Formula, Space group, Case, Method, Volume [Å³ per atom], observed
MnCo2Sn3, Cmmm, -, PBEsol, 17.0, -
tetragonal AuCuY10, I4/mmm, -, HSE06, 30.3, -
scheelite-type WCaO4, -, +3% uniaxial deformation along [001], SevenNet-l3i5 (machine-learned potential), 13.8, unstrained WCaO4 (I41/a): volume = 13.03 Å³/atom (diffraction)
orthorhombic Au2Pd3Ca, Cmmm, -, PBEsol, 18.5, -